Calculated properties

Task: estimate the DFT-HSE06 result for elpasolite Cs2LiLaBr6 (Fm-3m).
Answer: computed E_g (direct) 5.32 eV

Task: estimate the DFT-PBE result for HoS2 (#14) (remark: 4f moments left out).
Answer: net magnetization 0.00 Bohr magnetons per atom

Q: What does DFT-r2SCAN give for Sr5CaSn3 (#156)?
A: The net magnetization is 0.00 Bohr magnetons per atom.

Q: What does DFT-r2SCAN give for Tc2Al3 (#164)?
A: The V/N is 16.5 Å^3/atom.

Q: What does DFT-r2SCAN give for EuTa2W2C5 (#166)?
A: The modulus of rigidity (G) is 180 GPa and the Young modulus is 445 GPa.

Task: estimate the DFT-r2SCAN result for TlFeBr3 (#74).
Answer: ΔE_f -0.79 eV per atom

Task: estimate the r2SCAN linear response, mean field result for Rb2NiPdF6 (#123).
Answer: molecular-field Néel point from a linear-response calculation 718 K

Task: estimate the DFT-r2SCAN result for HfSnO4 (#13).
Answer: density 8.27 g/cm³, energy relative to competing phases 29 meV per atom and cohesive energy 6.30 eV per atom

Task: estimate the HSEsol result for SrCa2P2 (P63/mmc).
Answer: net magnetization 0.00 Bohr magnetons per atom

Task: estimate the DFT-HSE06 result for B2CN2 (#156).
Answer: computed bandgap energy 0.12 eV

Q: What does DFT-r2SCAN give for Sr2AlNbO6 (Fm-3m)?
A: The density is 5.50 g/cm³, the energy relative to competing phases is -48 meV per atom and the cohesive energy is 6.36 eV per atom.

Q: What does DFT-r2SCAN give for V5O11 (#2)?
A: The V/N is 12.6 Å^3/atom.

Q: What does DFT-r2SCAN give for barium pentafluoroaluminate (#11)?
A: The ΔE_f is -4.04 eV per atom.

Task: estimate the DFT-PBE result for ReMn3H2 (#164).
Answer: ΔE_f 0.00 eV per atom

Task: estimate the DFT-HSE06 result for CsSn (#137).
Answer: computed E_g (direct) 1.40 eV

Q: What does DFT-PBE give for Pr3Ni4Ge4 (#71)?
A: The density is 7.48 g/cm³, the energy relative to competing phases is -1 meV per atom and the total density of states (TDOS) at E_F is 0.78 per eV per atom.

Q: What does DFT-r2SCAN give for YAl2Ge2 (P-3m1)?
A: The V/N is 20.7 Å^3/atom.
As measured, it has a volume of 20.52 Å³/atom (diffraction).

Task: estimate the DFT-r2SCAN result for sodium zinc phosphate (#5).
Answer: ΔE_f -2.21 eV per atom

Task: estimate the DFT-r2SCAN result for Mg2SiS4 (#33).
Answer: V/N 22.8 Å^3/atom

Q: What does r2SCAN+rVV10 give for Ag3I2Br (#139)?
A: The density is 6.85 g/cm³, the energy relative to competing phases is 13 meV per atom and the cohesive energy is 2.63 eV per atom.

Q: What does r2SCAN linear response, Monte Carlo give for rhombohedral iron(III) fluoride (#167) (transition: Néel)?
A: The antiferromagnetic ordering temperature T_N from linear-response exchange parameters is 489 K.
As measured, it has a Néel temperature of 365 K (approximate).

Task: estimate the r2SCAN+rVV10 result for Sr2MgIrO6 (#87).
Answer: density 6.67 g/cm³, energy relative to competing phases -77 meV per atom and cohesive energy 5.42 eV per atom

Q: What does DFT-PBE give for CsRbS (#216)?
A: The ΔE_f is -1.01 eV per atom.

Task: estimate the DFT-HSE06 result for Ca3PtI4 (#164).
Answer: computed bandgap energy 1.98 eV